DFT results

| Formula | Space group | Case | Theory | Remark | Average volume per atom [Å³/atom] | experimental value |
|---|---|---|---|---|---|---|
| B1 ScN | - | - | PET-OMAD-S (machine-learned potential) | - | 11.1 | volume 11.46 Å³/atom (diffraction) |
| Nb₇Ni | Im-3m, No. 229 | - | DFT-LDA | - | 16.1 | - |
| Pt2CuZn | Pmmm | - | PET-OMAD-S (machine-learned potential) | - | 13.6 | - |
| Ag4SnBi | F-43m | - | r²SCAN+SOC | - | 21.2 | - |
| SrCaCu2As2 | P-3m1 | +0.75% uniaxial strain along [0001] | r²SCAN | - | 21.2 | - |
| La₅Sn₂O₁₂ | C2/m, No. 12 | - | SevenNet-0 (machine-learned potential) | - | 16.1 | - |
| Fe2Ni9Si | P4/mmm | - | GGA-PBEsol | - | 10.5 | - |
| FeBiO₄ | I4₁/a, No. 88 | under an applied pressure of 1.5 GPa | HSE | doubtful: the run may have ended in a false, metastable or unconverged electronic or spin state | 11.9 | - |
| Ni₂AuSn₄ | R-3m, No. 166 | - | PET-MAD-S 1.6 (machine-learned potential) | - | 19.7 | - |
| Lu₃CuO₆ | P-1, No. 2 | -1.5% [010] uniaxial strain | GGA-PBEsol | - | 12.0 | - |
| HfV₃Mo₂Ge₄ | Amm2, No. 38 | - | r²SCAN | - | 15.2 | - |
| BiNbO₄ | Cmc2₁, No. 36 | +2% [100] uniaxial strain | HSE | - | 13.9 | unstrained BiNbO4 (P-1): volume 13.55 Å³/atom (diffraction) |
| Y₅HfN₆ | C2/m, No. 12 | under an applied pressure of 10 GPa | r²SCAN | - | 13.3 | - |
| Cs₂RbAsF₆ | Fm-3m, No. 225 | +1.2% biaxial strain parallel to (110) | HSE | - | 21.7 | - |
| TlPbGeO₃F | P-6m2, No. 187 | - | GGA-PBEsol | - | 19.4 | - |
| CaMgPb₂P₄ | Ama2, No. 40 | - | r²SCAN | - | 29.0 | - |